compound	symmetry	system	method	result	experiment
red lead (Pb₃O₄)	-	-	DFT (PBEsol)	atomic volume 19 Å³ per atom	volume = 18.20 Å³/atom (293 K, diffraction)
ThSi2-type barium digermanide	-	single point on the r2SCAN geometry	hybrid DFT (HSE06)	calculated band gap 0.0 eV	BaGe2 (orthorhombic, Pnma): band gap = 1.0 eV
ScAlO3 perovskite	Pnma	-	B3LYP	calculated band gap 6.8 eV	-
paraelectric antimony sulfoiodide	-	-	hybrid DFT (HSE06)	calculated smallest valence-to-conduction band separation at the same k-point 2.51 eV	smallest direct gap = 1.88 eV (paraelectric, along c, 298 K, E parallel to c, absorption edge)